When Ta2O5 (tantalum pentoxide) (Pmm2) is calculated with WC, the calculated band gap is 1.92 eV. Measurements on Ta2O5 (orthorhombic) find a band gap of 4.1 eV. We ran HSE06@PBE on chalcopyrite silver gallium sulfide (I-42d) (started as I-42d) and found that its calculated band gap is 2.02 eV. Experiment gives it a band gap of 2.6 eV (chalcopyrite, direct, approximate). We ran r²SCAN on BiSbS3 (R3m) and found that its calculated band gap is 0.51 eV. When MgGeN2 (magnesium germanium nitride) (R3m) (-1.6% biaxial strain in the (0001) plane) is calculated with GGA-PBEsol, the calculated band gap is 0.35 eV. In experiments on MgGeN2 (Pna21), the band gap is 4.28 eV (film, optical transmittance). When O (oxygen) (P3221) is calculated with HSE, the calculated band gap is 5.98 eV. When Ge2Bi2Te5 (Cm) is calculated with mBJ (remark: doubtful: the k-points may have missed a band edge, or a crossing of bands), the calculated band gap is 0.34 eV. When MgLa2Ge2 (P4/mbm) (-2% uniaxial strain along [110]) is calculated with LDA, the calculated band gap is 0.00 eV. We ran GGA-PBEsol on Ge3SiO8 (P2) (-1% biaxial strain in the (001) plane) and found that its calculated band gap is 2.78 eV.